- AgCu in P4/mmm, -3% uniaxial strain along [001]: DFT-r2SCAN (remark: doubtful: the k-mesh, or the interpolation on it, may be too coarse) lattice constant a 2.812 Å, lattice constant c 3.642 Å
- Pb₃S₂Se in I4/mmm, +1.6% biaxial strain in the (001) plane: DFT-PBE lattice constant a 4.370 Å, lattice constant c 18.16 Å, density 7.324 g/cm³, mean distance to the nearest neighbour 2.992 Å, shortest distance from Se to its first shell of neighbours 3.090 Å, longest distance from Se to its first shell of neighbours 3.090 Å
- LaCoZn in Pnma: DFT-PBE lattice constant a 7.005 Å, lattice constant b 3.988 Å, lattice constant c 8.314 Å
- Sc₆InN₇ in R3̄m, -1.5% biaxial strain in the (0001) plane: DFT-PBEsol lattice constant a 3.140 Å, lattice constant c 54.75 Å, density 5.142 g/cm³, mean distance to the nearest neighbour 2.225 Å, shortest distance from N to its first shell of neighbours 2.204 Å, longest distance from N to its first shell of neighbours 2.283 Å
- Ga₃PAs₂ in Imm2, -1.5% uniaxial strain along [001]: DFT-PBE lattice constant a 4.024 Å, lattice constant b 12.07 Å, lattice constant c 5.577 Å, density 4.783 g/cm³, mean distance to the nearest neighbour 2.417 Å, shortest distance from As to its first shell of neighbours 2.468 Å
- PbSnSeTe in P4/mmm, -3% biaxial strain in the (001) plane: DFT-PBEsol lattice constant a 4.272 Å, lattice constant c 6.215 Å, density 7.795 g/cm³, mean distance to the nearest neighbour 3.021 Å, shortest distance from Sn to its first shell of neighbours 3.021 Å, longest distance from Sn to its first shell of neighbours 3.107 Å
- C54 TiSi₂: DFT-r2SCAN lattice constant a 4.784 Å, lattice constant b 8.237 Å, lattice constant c 8.518 Å, density 4.117 g/cm³, mean distance to the nearest neighbour 2.528 Å, shortest distance from Ti to its first shell of neighbours 2.546 Å [experimental value: a = 4.8, b = 8.27, c = 8.55 Å (quoted from Rosenkranz and Frommeyer, on the paper's own axes), density = 4.13 g/cm³ (pycnometry)]
- Ga₄Al₃P₇ in R3m, +2% biaxial strain in the (0001) plane: DFT-PBE lattice constant a 3.971 Å, lattice constant c 66.14 Å, density 3.181 g/cm³, mean distance to the nearest neighbour 2.387 Å, shortest distance from Ga to its first shell of neighbours 2.385 Å, longest distance from Ga to its first shell of neighbours 2.420 Å
- Cs₂PtAuO₆ in Fm3̄m, at 15 GPa: DFT-PBE lattice constant a 8.137 Å, density 9.294 g/cm³, mean distance to the nearest neighbour 2.154 Å, shortest distance from Pt to its first shell of neighbours 1.953 Å, longest distance from Pt to its first shell of neighbours 1.953 Å, change in volume -12.79 %
- fluorite CdF2 in Fm-3m, +2% biaxial strain in the (111) plane: DFT-PBE lattice constant a 5.518 Å, density 5.954 g/cm³, mean distance to the nearest neighbour 2.329 Å, shortest distance from Cd to its first shell of neighbours 2.329 Å, longest distance from Cd to its first shell of neighbours 2.409 Å, strain normal to the (111) plane -2.595 % [experimental value: unstrained CdF2 (Fm-3m): density = 6.33 g/cm³ (298 K); unstrained CdF2 (cubic, Fm-3m): a = 5.388 Å]
- ordered Hg₀.₅Zn₀.₅S₀.₈₇₅Se₀.₁₂₅ in P3m1, -3% uniaxial strain along [0001]: DFT-PBE lattice constant a 4.089 Å, lattice constant c 26.05 Å, density 6.020 g/cm³, mean distance to the nearest neighbour 2.439 Å, shortest distance from Zn to its first shell of neighbours 2.329 Å, longest distance from Zn to its first shell of neighbours 2.482 Å
- Ru₂SnSeS₂ in Pc, +3% uniaxial strain along [010]: DFT-PBEsol lattice constant a 6.076 Å, lattice constant b 6.202 Å, lattice constant c 6.059 Å, density 7.266 g/cm³, mean distance to the nearest neighbour 2.365 Å, shortest distance from S to its first shell of neighbours 2.263 Å
- cubic ZrO2 in Fm-3m: DFT-PBE lattice constant a 5.118 Å, density 6.104 g/cm³, mean distance to the nearest neighbour 2.216 Å, shortest distance from Zr to another atom 2.216 Å [experimental value: a = 5.08 Å (fluorite), density = 5.89 g/cm³ (cubic, single crystal)]
- ScAlO3 in R32, -0.75% biaxial strain in the (11-20) plane: DFT-PBEsol lattice constant a 5.043 Å, lattice constant c 13.46 Å, density 4.002 g/cm³, mean distance to the nearest neighbour 1.946 Å, shortest distance from O to its first shell of neighbours 1.899 Å, longest distance from O to its first shell of neighbours 2.007 Å [experimental value: unstrained ScAlO3 (perovskite, Pnma): density = 4.28 g/cm³]
- theta-Al₂O₃, -1.2% uniaxial strain along [001]: DFT-PBEsol lattice constant a 11.88 Å, lattice constant b 2.920 Å, lattice constant c 5.569 Å, density 3.607 g/cm³, mean distance to the nearest neighbour 1.788 Å, shortest distance from Al to its first shell of neighbours 1.755 Å [experimental value: Al2O3 (C2/m): a = 11.795, b = 2.91, c = 5.621 Å (powder, diffraction structure refinement, on the paper's own axes); unstrained Al2O3 (θ, C2/m): density = 3.69 g/cm³]
- ordered W₀.₅Mo₀.₅Se₂ in P6̄m2, +2.4% biaxial strain in the (0001) plane: PBE+D3(BJ) lattice constant a 3.358 Å, lattice constant c 12.64 Å, density 8.013 g/cm³, mean distance to the nearest neighbour 2.548 Å, shortest distance from W to its first shell of neighbours 2.551 Å, longest distance from W to its first shell of neighbours 2.551 Å